DFT results

With GFN1-xTB (tight binding), we obtain for Al₂Ga₂InP₅ (Pm) a mean atomic volume of 23 Å³/atom.
Calculations on CrCuAsBr (R3m) with PET-OMat-S (machine-learned potential) yield a mean atomic volume of 21 Å³/atom.
Calculations on a neutral Zn antisite on the Mg site in ZnMgO₂ (R3̄m) (under -1.6% of biaxial strain in the (0001) plane ({111} on the underlying cubic axes), 28-atom cell) with GGA-PBE yield a mean radial displacement of the defect's first coordination shell (positive outward) of 0.031 angstrom and a largest host-atom relaxation distance of 0.031 angstrom.
Calculations on Zn₅MgO₆ (P3̄m1) with GGA-PBE yield a formation energy per atom of -1.5 eV atom⁻¹.
With LDA, we obtain for a (112̄0) slab of NiFeMn (P3m1) (4.9 Å film) (remark: doubtful) an electron work function of 4.5 eV.
With GGA-PBE, we obtain for a neutral missing Ca atom in MnCaSi (P4/nmm) (24-atom cell, from the pure elements) an energy of formation of 2.4 eV.
Calculations on a (110) slab of Mo₂W₃ (C2/m) (12.6 Å film) with PBE+rVV10L yield a calculated band-gap energy of 0.0 eV.
With GGA-PBE, we obtain for Ni₂FeMn (P4mm) a net magnetic moment μ of 1.0 μB per atom.
Calculations on B substituting for Sn in Mg2SnGeO6 (R3) (1 in 4) with SevenNet-l3i5 (machine-learned potential) yield a substitution energy E_sub of 1.7 eV.
With GLLB-SC, we obtain for Ge2SSe (P21/m) (remark: doubtful) a directional harmonic mean hole mass ⟨1/m_h*⟩⁻¹ of 0.648 m0.
With GGA-PBE, we obtain for a (100) slab of Cd₃F₂Br₄ (I4/mmm) (12.2 Å film) a surface formation energy of 0.1 J/m2.
Calculations on CuIrBeLi (F4̄3m) with r²SCAN yield a unit cell dimension a of 5.549 angstrom.
With GGA-PBEsol, we obtain for a (112̄0) slab of Sn₂AuIrZr₂ (R3m) (4.5 Å film) an average nearest-neighbour interatomic distance of 2.624 angstrom, a film thickness (nucleus to nucleus) of 2.753 angstrom and a separation of the closest pair of atoms of 2.459 angstrom.
As measured, WCa3O6 (P21/c) has a volume of 12.91 Å³/atom (diffraction). With r²SCAN, we obtain for WCa₃O₆ (P2₁/c) a mean atomic volume of 13 Å³/atom.
With r²SCAN+rVV10, we obtain for the (10-10) surface of wurtzite AlP (P63mc) (10.0 Å film) an E_vac − E_VBM of 5.9 eV.
Calculations on a (112̄0) slab of PbCd (P6̄m2) (10.2 Å film) with GGA-PBEsol yield an average nearest-neighbour interatomic distance of 3.030 angstrom, a film thickness (nucleus to nucleus) of 8.518 angstrom and a separation of the closest pair of atoms of 2.888 angstrom.